First-principles data

When monoclinic Si2GeC (Cm) (at 8 GPa) is calculated with PBE+D3, the volume is 14.3 Å³ per atom.
Measurements on NbPtSi (Pnma) find a volume of 15.00 Å³/atom (diffraction). When NbPtSi (F-43m) is calculated with DFT-PBEsol, the volume is 17.5 Å³ per atom.
We ran PBE+D3(BJ) on trigonal ordered Sn0.5Ge0.5S0.5Se1.5 (P3m1) and found that its volume is 23.2 Å³ per atom.
When trigonal ordered AuCl0.5Br0.5 (P3m1) is calculated with SevenNet-l3i5 (machine-learned potential) (remark: doubtful: it relaxed to a cell whose proportions differ from the given one's by over 8%), the volume is 28.1 Å³ per atom.
We ran rev-vdW-DF2 on trigonal ReNbTe4 (P3m1) and found that its volume is 25.9 Å³ per atom.
We ran PET-OMat-S (machine-learned potential) on luzonite Al0.25Ga0.75As and found that its volume is 23.8 Å³ per atom.
When Hg3Zn5Se8 (Pm) is calculated with DFT (LDA), the volume is 24.1 Å³ per atom.
Measurements on FeSb2S4 (Pnma) find a volume of 21.77 Å³/atom (diffraction). We ran PET-OMAD-S (machine-learned potential) on berthierite (FeSb2S4) (Pnma) and found that its volume is 19.0 Å³ per atom.
We ran DFT-PBE on tetragonal Ba2RuSnO6 (P4/mmm) (remark: doubtful) and found that its volume is 14.0 Å³ per atom.
When Zn2As3I (C2/c) (+0.75% uniaxial strain along [010]) is calculated with PBE+D3, the volume is 23.8 Å³ per atom.
We ran DFT-PBE on monoclinic AgCu2Ge (Pm) (-1.5% uniaxial strain along [010]) and found that its volume is 14.7 Å³ per atom.
When orthorhombic NbVP2 (Imm2) is calculated with SevenNet-0 (machine-learned potential), the volume is 14.8 Å³ per atom.
Measurements on SbTaO4 (Pnna) find a volume of 13.37 Å³/atom (diffraction). When tetragonal SbTaO4 (I-4m2) is calculated with DFT-PBEsol, the volume is 14.9 Å³ per atom.
When MgAu (Pm-3m) is measured, the volume is 17.48 Å³/atom (diffraction). When B2 MgAu (Pm-3m) is calculated with PET-OMAD-S (machine-learned potential), the volume is 17.2 Å³ per atom.
We ran vdW-DF-cx on Al2NP (R3m) and found that its volume is 15.3 Å³ per atom.
We ran DFT-PBEsol on trigonal Si6GeSn5 (P3m1) (-3% biaxial strain in the (0001) plane) and found that its volume is 25.5 Å³ per atom.